Zn4ScAlO7 [P6_3/mmc] | MACE-MPA-0 (machine-learned potential) (remark: without LO-TO splitting) | highest zone-center phonon 601 cm⁻¹
CS2 [P42/mnm], at 1.5 GPa | DFT (LDA) (remark: without LO-TO splitting) | highest zone-center phonon 1525 cm⁻¹; vs experiment: CS2 (Cmce) at ambient pressure: highest zone-centre phonon 1530 cm⁻¹ (ATR infrared)
Mn3Ni7 [C2/m] | MEAM (force field) (remark: not the ground state; without LO-TO splitting) | highest zone-center phonon 305 cm⁻¹
ScWN3 [Pmc2_1] | PET-MAD-S 1.6 (machine-learned potential) (remark: without LO-TO splitting) | highest zone-center phonon 921 cm⁻¹
γ-ZrH [P42/mmc], +1.6% biaxial strain in the (001) plane, other dimensions held | PET-MAD-S 1.6 (machine-learned potential) (remark: without LO-TO splitting) | highest zone-center phonon 1388 cm⁻¹
CoCu2Al4 [C2/m] | DFT-PBEsol (remark: without LO-TO splitting) | highest zone-center phonon 410 cm⁻¹
W3Ru3AgAl [Pmm2] | PET-MAD-S 1.6 (machine-learned potential) (remark: without LO-TO splitting) | highest zone-center phonon 360 cm⁻¹
CAl4Br6O [R3m] | rVV10 (remark: without LO-TO splitting) | highest zone-center phonon 2034 cm⁻¹
MoCoSi4 [R-3m] | MACE-MPA-0 (machine-learned potential) (remark: without LO-TO splitting) | highest zone-center phonon 391 cm⁻¹
Ti2Ru2CoCuAl2 [P-4m2] | PET-OMat-S (machine-learned potential) (remark: without LO-TO splitting) | highest zone-center phonon 370 cm⁻¹
ordered Mg0.2Cd0.8Te [R3m] | SevenNet-l3i5+D3(BJ) (machine-learned potential) (remark: without LO-TO splitting) | highest zone-center phonon 255 cm⁻¹
Mg3Si2GeP6 [C2] | SevenNet-l3i5 (machine-learned potential) (remark: without LO-TO splitting) | highest zone-center phonon 437 cm⁻¹
RuCu3Al5 [I-4m2] | PET-OMat-S (machine-learned potential) (remark: without LO-TO splitting) | highest zone-center phonon 361 cm⁻¹
LaPdAl5 [P4/mmm] | DFT-PBEsol (remark: without LO-TO splitting) | highest zone-center phonon 327 cm⁻¹
V2Nb2C3 [C2/m] | PET-MAD-S 1.6 (machine-learned potential) (remark: without LO-TO splitting) | highest zone-center phonon 690 cm⁻¹
B6N5Sb [Cm] | PET-OMAD-S (machine-learned potential) (remark: without LO-TO splitting) | highest zone-center phonon 1365 cm⁻¹
BaCo2Ge [P6_3/mmc] | SevenNet-l3i5 (machine-learned potential) (remark: without LO-TO splitting) | highest zone-center phonon 296 cm⁻¹
TaTi3SiC2 [Cmcm] | PET-MAD-S 1.6 (machine-learned potential) (remark: without LO-TO splitting) | highest zone-center phonon 683 cm⁻¹
UNi5 [F-43m], +1% biaxial strain in the (001) plane | GAM (remark: without LO-TO splitting) | highest zone-center phonon 375 cm⁻¹
ordered Hf0.5Zr0.5CoB3 [C2/m] | DFT-PBEsol (remark: without LO-TO splitting) | highest zone-center phonon 822 cm⁻¹
SrPt4Sn [F-43m] | BEEF-vdW (remark: without LO-TO splitting) | highest zone-center phonon 194 cm⁻¹
Pd6AuCu2Sn3 [Pmmm] | DFT-r2SCAN (remark: without LO-TO splitting) | highest zone-center phonon 195 cm⁻¹
AlNi7 [P2/m] | SevenNet-0 (machine-learned potential) (remark: without LO-TO splitting) | highest zone-center phonon 373 cm⁻¹
TiMoN2 [P-3m1] | MACE-MPA-0 (machine-learned potential) (remark: without LO-TO splitting) | highest zone-center phonon 547 cm⁻¹